First-principles data

Task: estimate the PBEsol+Gutzwiller result for LiV2N3 (Cmcm) (bands: pbesol).
Answer: mass enhancement in the Gutzwiller approximation 1.10, Sommerfeld constant per mole of formula units from the Gutzwiller method 9.9 mJ/(mol K²) and r.m.s. on-site magnetic moment per Cartesian component at the largest-moment site (Gutzwiller method) 1.61 μ_B

Q: What does DFT (r2SCAN) give for Sc3OsCu2 (P-3m1)?
A: The formation energy is -0.4 eV/atom.

Q: What does DFT (r2SCAN) give for KBaP (F-43m)?
A: The bulk modulus B is 26 GPa.

Task: estimate the DFT (r2SCAN) result for the Zr6ZnO(1-11) surface (P-1).
Answer: E_vac − EF 3.7 eV

Q: What does DFT (r2SCAN) give for Hf2Ni3Ga5 (Cmc21)?
A: The theoretical density is 9.95 g/cc, the decomposition energy (negative if stable) is 27 meV per atom, the energy of cohesion is 4.61 eV/atom and the total density of states (TDOS) at EF is 0.35 per eV per atom.

Q: What does DFT (r2SCAN) give for the (110) surface of gupeiite (Fe3Si)?
A: The E_vac − EF is 4.7 eV.

Q: What does DFT (r2SCAN) give for Sc3GeSe2 (Immm)?
A: The theoretical density is 4.90 g/cc, the decomposition energy (negative if stable) is -19 meV per atom, the energy of cohesion is 5.11 eV/atom and the total density of states (TDOS) at EF is 0.31 per eV per atom.

Q: What does DFT (r2SCAN) give for L21 Co2ZrAl?
A: The total magnetic moment per atom is 0.0 μB/atom.
Experiment gives it a saturation moment per atom of 0.15 μB (L2_1).

Task: estimate the HSE06, with r²SCAN's spin-orbit correction result for BaRh2Ge4S6 (Pbca).
Answer: calculated absorber band gap in the cell 2.09 eV

Q: What does DFT (r2SCAN) give for the Ca3Al2Ge2(001) surface (Immm)?
A: The E_vac − EF is 2.1 eV.

Q: What does r²SCAN+rVV10 give for diaspore-type ScO(OH)?
A: The bulk modulus B is 113 GPa.
In experiments on it, the bulk modulus is 101 GPa (powder, in situ X-ray diffraction to 4.12 GPa).

Q: What does r²SCAN+U give for CaFe3Si4O12 (C2)?
A: The theoretical density is 3.80 g/cc and the decomposition energy (negative if stable) is 7 meV per atom.

Task: estimate the DFT (r2SCAN) result for MgNi2P (Pnma).
Answer: total magnetic moment per atom 0.0 μB/atom

Task: estimate the hybrid DFT (HSE06) result for HfTiO4 (P2_12_12).
Answer: calculated min. direct gap 4.38 eV, theoretical density 7.19 g/cc and decomposition energy (negative if stable) 56 meV per atom
In the lab, HfTiO4 (Pbcn) shows a density of 7.21 g/cm³.

Task: estimate the DFT (r2SCAN) result for Y12Co6Ga (Im-3).
Answer: total magnetic moment per atom 0.1 μB/atom

Task: estimate the r²SCAN+U result for Li2Mn3O7 (P-1).
Answer: formation energy -2.0 eV/atom

Q: What does r²SCAN+rVV10 give for LiBiCl4 (Cmmm)?
A: The calculated energy band gap is 2.8 eV.

Task: estimate the a photovoltaic cell's simulation (drift-diffusion, with HSE06's gap and AMSET on r²SCAN's bands) result for SrCaMgP2 (Cmc2_1).
Answer: laser power converter efficiency at a wavelength of 638 nm 0.00 %

Task: estimate the GW (G₀W₀@r²SCAN) result for YBO3 (Cmcm).
Answer: calculated energy band gap 8.2 eV

Q: What does DFT (r2SCAN) give for CaGaGe (P63/mmc)?
A: The total magnetic moment per atom is 0.0 μB/atom.

Q: What does DFT (r2SCAN) give for BaMgF4 (C2/c)?
A: The formation energy is -3.9 eV/atom.

Q: What does DFT (r2SCAN) give for Ni6AlSi (P4/mmm)?
A: The bulk modulus B is 220 GPa.

Q: What does DFT (r2SCAN) give for the (102) surface of Al4C2SeS (I-4)?
A: The E_surf is 1.6 J/m2.

Task: estimate the DFT (r2SCAN) result for Mn3Al2Ge (Pmmm).
Answer: modulus of elasticity in shear 75 GPa and elastic modulus (E) 177 GPa

Q: What does hybrid DFT (HSE06) give for Rb6MgBr8 (Fm-3m)?
A: The calculated energy band gap is 5.1 eV.

Task: estimate the DFT (r2SCAN) result for the Cs2AgF6(101) surface (I4/mmm).
Answer: E_surf 0.1 J/m2

Task: estimate the r²SCAN+rVV10 result for BaTe2O6 (Cmcm).
Answer: cell volume per atom 14 Å³/atom

Task: estimate the r²SCAN+U result for orthorhombic CrVO4 (Cmcm).
Answer: maximum local magnetic moment 2.38 μ_B, μ_0M_s 0.00 T and E(lowest non-FM order) − E(FM) -7.6 meV per magnetic atom
As measured, CrVO4 (Cmcm) has an ordered moment of 2.1 μB (for Cr, 4.2 K).

Task: estimate the r²SCAN+rVV10 result for Rb3BS3 (P2_1/c).
Answer: total magnetic moment per atom 0.0 μB/atom

Task: estimate the hybrid DFT (HSE06) result for Ge3As2Se6 (R-3m).
Answer: calculated min. direct gap 0.59 eV

Q: What does DFT (r2SCAN) give for InAsO3 (R3m)?
A: The calculated energy band gap is 3.4 eV.

Q: What does DFT (r2SCAN) give for Zr3Co2Zn (P4/mmm)?
A: The cell volume per atom is 17 Å³/atom.